HSE06 predicts that tetragonal Si3O5Br2 [I-4] has a calculated minimum direct band gap of 6.43 eV.
band alignment in G0W0 (on r2SCAN's bands) gives the (001) surface of LuOBr [P4/nmm] a G0W0 ionization potential of 8.67 eV and a G0W0 electron affinity of the most stable surface of 2.29 eV.
RPBE predicts that the orthorhombic ThAgAu2(001) surface [Pmmn] has a C adsorption energy (RPBE) of 2.72 eV, a CO adsorption energy (RPBE) of -0.82 eV and a RPBE ΔΔE_ads (C − CO) of 3.54 eV.
HSE06 predicts that tetragonal SnBr2F2 [P4/mmm] has a calculated band gap of 2.43 eV.
r2SCAN+rVV10 predicts that the hexagonal BaSi2(11-20) surface [P6/mmm] has a surface energy σ of 0.49 J/m2.
BEEF-vdW gives tetragonal CuZnS2 [P-4m2] (compare: mixture) a BEEF-vdW formation energy of -0.493 eV/atom, a standard deviation σ_BEEF of the formation energy E_f of 0.099 eV/atom, an uncertainty in the energy above the competing-phase mixture of 11 meV/atom and an ensemble fraction with E < E(competing-phase mixture) of 1 %.
r2SCAN+rVV10 gives ScZr2Po3Te3 [P-31m] a mass density of 7.15 g/cm3, a decomposition energy (negative if stable) of 31 meV/atom, an E_coh of 4.40 eV/atom and a N(E_F) of 0.26 per eV per atom.
HSE06 gives double perovskite Pb2MgTeO6 [R-3] a calculated band gap of 4.02 eV.
r2SCAN predicts that orthorhombic NdTcSi [Pnma] has a mass density of 7.78 g/cm3 and a N(E_F) of 0.877 per eV per atom.
r2SCAN predicts that hydrogen in an interstitial position in monoclinic Ni5Sb2 [C2/m] has a binding energy E_b of one inserted H atom of -0.39 eV, a relaxation volume of one H interstitial of 3.1 Å³ and a net cell magnetic moment change ΔM for one added H atom of 0.00 μ_B.
NEVPT2 predicts that tetragonal LiInO2 [I41/amd] has an energy of the ⁴T2 crystal-field band of trivalent chromium of 1.89 eV and a ⁴A2→⁴T1(F) transition energy of Cr³⁺ of 2.94 eV.
Our DFT code (PBEsol) predicts that annealed Si (top layer: 20 nm, As 1×10²¹/cm³, substrate: Ga 1×10¹⁷/cm³, anneal: 1250 °C, 0.006 s) has a dopant drive-in distance of 3.11 nm, an electrical sheet resistance of 283 Ω/sq, a dopant profile abruptness at the junction of 0.307 nm/decade and a surface active concentration C_act of 22.7 10¹⁹ cm⁻³.
r2SCAN predicts that hexagonal Zr5Sn4 [P63/mcm] has a formation energy of -0.65 eV/atom.
r2SCAN+U predicts that Ca2Ni2O5 [C2] has a net magnetization of 0.00 μB/atom.
r2SCAN gives interstitial H in Li11Ir7Pt4Ga22 [C2/m] a binding energy E_b of one inserted H atom of -0.70 eV, a relaxation volume of one H interstitial of 6.2 Å³ and a net cell magnetic moment change ΔM for one added H atom of 0.00 μ_B.
r2SCAN gives trigonal Ba4Pt3Au [P-3m1] a mass density of 8.81 g/cm3, a decomposition energy (negative if stable) of 11 meV/atom, an E_coh of 4.42 eV/atom and a N(E_F) of 0.45 per eV per atom.
PET-MAD (on structures that it relaxed, not DFT) gives the tetragonal LaFe2Si2(001) surface [I4/mmm] a dissociative adsorption barrier of gas-phase NH3 (MLIP, on MLIP-relaxed structures) of 0.12 eV and an energy barrier for NH3(ads) dissociation from a machine learning force field (MLFF), with structures optimised by the same model of 0.97 eV.
r2SCAN gives orthorhombic Mg3Pd5 [Pbam] a volume of 15.4 Å3/atom.
PySCF (PBE-D3) predicts that strained Ge(100) (ε = +2%) with PH3 adsorbed at a Ge–Ge surface dimer has a binding energy for molecular adsorption of 0.796 eV, a hydrogen migration barrier of 0.426 eV, a binding energy of the dissociatively adsorbed molecule of 1.88 eV and an exothermicity of the dissociation step of 1.09 eV.
Our DFT code (PBEsol) gives Si: silicon with 1 B and 1 H added, and 3 Si removed, structure 1c6942 an energy relative to the initial configuration of -1.05 eV.
r2SCAN+rVV10 gives Hf2Bi [C2/m] a mass density of 12.68 g/cm3, a decomposition energy (negative if stable) of 43 meV/atom, an E_coh of 5.50 eV/atom and a N(E_F) of 0.56 per eV per atom.
r2SCAN gives Ac2ThO5 [R-3m] a volume of 16.9 Å3/atom.
r2SCAN+rVV10 gives the tetragonal ZrSiSe(001) surface [P4/nmm] an E_vac − E_F of 4.88 eV.
r2SCAN gives rhombohedral Pd3In5 [R-3m] a formation energy of -0.51 eV/atom.
r2SCAN+rVV10 gives AgGeCl3 [R3] a formation energy of -0.79 eV/atom.
r2SCAN+rVV10 predicts that orthorhombic InOF [Fddd] has a formation energy of -2.28 eV/atom.
r2SCAN+rVV10 predicts that the (221) surface of YPt [Pm-3m] has a surface energy σ of 1.45 J/m2.
Our DFT code (r2SCAN) predicts that GaAs, doped with 10^17 cm⁻³ Zn, grown at 1000 °C with anion share 0.37 and 10^−4 bar of hydrogen, annealed at 600 °C has a log10 of the free hole concentration p in cm⁻³ of 17.02, a base-10 logarithm of the compensating charge per cubic centimeter of 12.37, a log10 of the solid solubility limit in atoms/cm³ of 20.68 and a chemical potential excess over saturation of -1.60 eV.
In experiments on YF3 (Pnma), the volume is 11.96 Å³/atom (diffraction). r2SCAN predicts that hexagonal YF3 [P63/mmc] has a volume of 11.5 Å3/atom.
r2SCAN+rVV10 predicts that rhombohedral Zr2Ru3Sb2 [R3m] has a calculated minimum direct band gap of 0.99 eV.
VASP (PBEsol with hybrid band edges) gives a 4H-SiC crystal grown in hydrogen (10^−1 bar, 2050 °C, anion share 1) with Al incorporated at 10^20.15 cm⁻³ and then heat-treated at 2050 °C (remark: hydrogen from H2 or its compound with the anion, whichever gives it the lower chemical potential) a log10 of the free hole concentration p in cm⁻³ of 17.75, a base-10 logarithm of the compensating charge per cubic centimeter of 17.85 and a chemical potential excess over saturation of -0.0177 eV.
r2SCAN gives the tetragonal SrPd2As2(001) surface [P4/mmm] (another cut) a surface energy σ of 0.82 J/m2.